Simulation summary

Task: estimate the DFT-PBEsol result for Al2AsP in P-4m2 (SL with (m, n) = (3, 3)).
Answer: V/N 22 Å3/atom

Task: estimate the DFT-PBE result for cubic BAs in F-43m.
Answer: V/N 14 Å3/atom
In the lab, it shows a volume of 13.63 Å³/atom (diffraction).

Task: estimate the DFT-r2SCAN result for TiWCN in P4/mmm.
Answer: V/N 10 Å3/atom

Task: estimate the DFT-PBE result for Al5Nb3 in P4/mmm.
Answer: V/N 16 Å3/atom

Q: What does DFT-r2SCAN give for In3Rh in Pm-3m?
A: The V/N is 20 Å3/atom.

Q: What does DFT-PBEsol give for Al4AsP3 in R3m?
A: The V/N is 21 Å3/atom.

Task: estimate the r2SCAN+SOC result for CMoSiW in Pmm2.
Answer: V/N 13 Å3/atom

Task: estimate the PW91 result for half-Heusler zirconium nickel tin.
Answer: V/N 19 Å3/atom
Measurements on it find a volume of 18.91 Å³/atom (diffraction).

Task: estimate the DFT-r2SCAN result for MoP in P-6m2.
Answer: V/N 14 Å3/atom
Experimentally, it has a volume of 14.35 Å³/atom (diffraction).

Task: estimate the DFT-r2SCAN result for β-strontium disilicide in I41/amd.
Answer: V/N 23 Å3/atom
In experiments on it, the volume is 22.63 Å³/atom (diffraction).

Task: estimate the DFT (LDA) result for gallium antimonide (GaSb) (at 1 GPa).
Answer: V/N 28 Å3/atom

Task: estimate the DFT-PBEsol result for B2 AgCd (-2.4% uniaxial strain parallel to [111]).
Answer: V/N 18 Å3/atom
Experiment gives unstrained AgCd (Pm-3m) a volume of 18.46 Å³/atom (diffraction).

Q: What does DFT-r2SCAN give for sodium nitrite (NaNO2) in Imm2 (under biaxial strain of +0.5% in the (010) plane)?
A: The V/N is 13 Å3/atom.
Experimentally, unstrained NaNO2 (Imm2) has a volume of 13.00 Å³/atom (30 K, diffraction).

Task: estimate the DFT-PBEsol result for O3-type sodium cobalt oxide (under biaxial strain of -0.5% in the (0001) plane).
Answer: V/N 9 Å3/atom

Q: What does DFT-r2SCAN give for MgHgS2 in P-4m2 (-2% biaxial strain in the (001) plane)?
A: The V/N is 24 Å3/atom.

Q: What does DFT-PBE give for GaGeHSr in P3m1?
A: The V/N is 20 Å3/atom.

Task: estimate the DFT-r2SCAN result for C2TiW in P-4m2.
Answer: V/N 13 Å3/atom

Q: What does Stillinger-Weber (force field) give for CdS2Zn in P63mc?
A: The V/N is 22 Å3/atom.

Task: estimate the PET-OMat-S (machine-learned potential) result for AlGaN2 in Pmc21.
Answer: V/N 11 Å3/atom

Task: estimate the SCAN result for LaS2Y in P4/mmm.
Answer: V/N 23 Å3/atom

Task: estimate the DFT-PBE result for CHf2N2Nb in P3m1.
Answer: V/N 12 Å3/atom

Q: What does revTPSS give for GeSi in R-3m?
A: The V/N is 22 Å3/atom.

Q: What does DFT-PBEsol give for CN2Ta2W in P3m1?
A: The V/N is 11 Å3/atom.

Task: estimate the DFT (LDA) result for L12 Au3Li.
Answer: V/N 16 Å3/atom
Experimentally, it has a volume of 15.68 Å³/atom (diffraction).

Task: estimate the DFT-PBEsol result for AuCu I.
Answer: V/N 14 Å3/atom
As measured, it has a volume of 14.39 Å³/atom (diffraction).

Q: What does DFT-r2SCAN give for In2BAsSb2 in I-4m2?
A: The V/N is 27 Å3/atom.

Q: What does PET-OMAD-S (machine-learned potential) give for tetragonal chromium monoboride?
A: The V/N is 8 Å3/atom.
Experimentally, CrB (Cmcm) has a volume of 8.50 Å³/atom (diffraction).

Task: estimate the DFT (LDA) result for C15 Pt2Sr.
Answer: V/N 19 Å3/atom

Task: estimate the DFT-r2SCAN result for Hf2CO in P-3m1.
Answer: V/N 12 Å3/atom

Q: What does PET-MAD-S 1.6 (machine-learned potential) give for rock-salt scandium monosulfide in Fm-3m (+0.75% uniaxial strain parallel to [110])?
A: The V/N is 18 Å3/atom.
Experimentally, unstrained ScS (Fm-3m) has a volume of 17.23 Å³/atom (diffraction).

Task: estimate the optB88-vdW result for C4Hf2NbTa in P4/mmm.
Answer: V/N 12 Å3/atom

Q: What does PET-MAD-S 1.6 (machine-learned potential) give for CdZn in Fd-3m?
A: The V/N is 18 Å3/atom.